Computed values

BAl3N2As2 in P3m1 by PBEsol → density of states within about 0.2 eV of the Fermi level 0.304 states/eV per atom
NaYS2 (sodium yttrium sulfide) in I41/amd by PET-OMat-S (machine-learned potential) → volume 22.5 Å³/atom; vs experiment: NaYS2 (R-3m): volume = 22.49 Å³/atom (302 K, diffraction)
AgAl4 in I4/m by vdW-DF2 → calculated band gap 0.00 eV
Fe2RuZn3 in P4/mmm by r2SCAN → net moment 1.01 μB/atom
AgInSiS4 in I-4 by PBEsol → elastic constant C13 27.54 GPa, elastic constant C33 52.34 GPa, elastic constant C44 26.20 GPa, Poisson's ratio (Hill average) 0.259, longitudinal speed of sound in a polycrystal 3.947 km/s, transverse speed of sound in a polycrystal 2.250 km/s
CsCl2 in I4/mmm, -1.5% uniaxial strain along [100] by HSE06 → calculated band gap 3.35 eV
Pt6ZnGa in Cmmm by HSE06 (remark: doubtful: the cell and its end members may not have kept one structure) → energy of mixing from Pt3Zn and Pt3Ga in the I4/mmm structure -1.138 meV/atom
In6GaSb7 in R3m by PBEsol (remark: metallic, and in good metals electrons carry most of the heat; the lattice part leaves out scattering by electrons, so may be too high) → lowest optical phonon at the zone centre (negative if imaginary) 20.06 cm⁻¹, mean lattice thermal conductivity at 300 K 8.738 W/(m K), lattice thermal conductivity across the c axis at 300 K 9.043 W/(m K), lattice thermal conductivity along the c axis at 300 K 8.130 W/(m K), mean lattice thermal conductivity at 300 K with a single isotope of each element 8.783 W/(m K)
CdHg5S2Se4 in P1 by r2SCAN → volume 28.2 Å³/atom
Nb4Co3Ir in I4/mmm by PBEsol → density of states within about 0.2 eV of the Fermi level 0.951 states/eV per atom
In3CuCl4 in I-42m by AM05 → calculated band gap 1.42 eV
Mg2Zn2Se3Te in C2 by HSE06 → mean electron mass 0.17 m_e
BaCa3Te4 in Pm-3m by MACE-MPA-0 (machine-learned potential) → shear modulus (Hill average) 22.19 GPa, Young's modulus (Hill average) 54.97 GPa, elastic constant C11 77.09 GPa, elastic constant C12 14.01 GPa, elastic constant C44 17.49 GPa, Poisson's ratio (Hill average) 0.238
RuPt in Pm-3m, keeping the RuAl lattice by mBEEF → density of states within about 0.2 eV of the Fermi level 1.145 states/eV per atom, mean Fermi velocity 4.821 10⁵ m/s
HfTi2Au2NiAl3 in Amm2 by HSE06 → density of states within about 0.2 eV of the Fermi level 0.334 states/eV per atom
YSc2InN4 in Pmmm, biaxial ε_∥ = +2.25%, (010) plane by HSE06 → calculated smallest direct gap 1.721 eV
Cd2Cu5O7 in R3m by MACE-MPA-0 (machine-learned potential) → elastic constant C44 7.52 GPa, Poisson's ratio (Hill average) 0.439, longitudinal speed of sound in a polycrystal 4.692 km/s, transverse speed of sound in a polycrystal 1.549 km/s, elastic Debye temperature 223.4 K
Ti2NbCu3 in P-6m2 by MS0 → density of states within about 0.2 eV of the Fermi level 1.008 states/eV per atom
Ga2CS in I-42d, (100) plane strained biaxially by -3.6%, remaining dimensions unchanged by PBEsol+D3(BJ) → energy relative to the unstrained cell 35.94 meV/atom, mean in-plane stress, positive in tension -11.03 GPa
BSi2Sb in I-42d by SevenNet-0 (machine-learned potential) → shear modulus (Hill average) 17.58 GPa, Young's modulus (Hill average) 49.11 GPa, elastic constant C11 95.02 GPa, elastic constant C12 69.20 GPa, elastic constant C13 71.42 GPa, elastic constant C33 98.38 GPa
Co2ZrGe2 in I4/mmm by r²SCAN-L → density of states within about 0.2 eV of the Fermi level 0.606 states/eV per atom
Fe2AlSi in P4/mmm by PBEsol → energy of formation -0.57 eV/atom
Nb3C in Cmcm by r2SCAN → density of states within about 0.2 eV of the Fermi level 0.442 states/eV per atom
InPO4 (indium orthophosphate) in F-43m by vdW-DF2 → energy of formation -1.67 eV/atom